{"formula": "CdYCu", "sg": "P-62m", "xc": "PET-MAD-S 1.6 (machine-learned potential)", "bulk modulus B_0 [GPa]": 68}
{"formula": "Ti2TaAl3", "sg": "Cmmm", "xc": "PET-OMAD-S (machine-learned potential)", "bulk modulus B_0 [GPa]": 119}
{"formula": "Ni3InAl2", "sg": "P4/mmm", "xc": "PET-OMat-S (machine-learned potential)", "bulk modulus B_0 [GPa]": 138}
{"formula": "ordered Cd0.6Zn0.4S0.6Te0.4", "sg": "Cm", "xc": "PET-OMat-S (machine-learned potential)", "bulk modulus B_0 [GPa]": 48}
{"formula": "SnPbSi8Ge8C2", "sg": "P1", "xc": "PET-OMat-S (machine-learned potential)", "bulk modulus B_0 [GPa]": 74}
{"formula": "zircon ScVO4", "measured": "bulk modulus 178 GPa (zircon, 300 K, high-pressure powder XRD)", "xc": "PET-MAD-S 1.6 (machine-learned potential)", "bulk modulus B_0 [GPa]": 154}
{"formula": "Fe5Pt4Pd", "sg": "P2/m", "xc": "PBEsol", "bulk modulus B_0 [GPa]": 227}
{"formula": "ordered YSc2PAs1.5Sb0.5", "sg": "Cm", "xc": "PET-OMat-S (machine-learned potential)", "bulk modulus B_0 [GPa]": 78}
{"formula": "V2Ir3Al", "sg": "P4/mmm", "xc": "PBEsol", "bulk modulus B_0 [GPa]": 279}
{"formula": "wurtz-stannite AgCd2GaSe4", "xc": "PET-OMAD-S+D3(BJ) (machine-learned potential)", "bulk modulus B_0 [GPa]": 59}
{"formula": "YZr5In6", "sg": "Immm", "xc": "SevenNet-l3i5 (machine-learned potential)", "bulk modulus B_0 [GPa]": 93}
{"formula": "LiAgGa2S4", "sg": "I-4", "xc": "PET-OMAD-S+D3(BJ) (machine-learned potential)", "bulk modulus B_0 [GPa]": 61}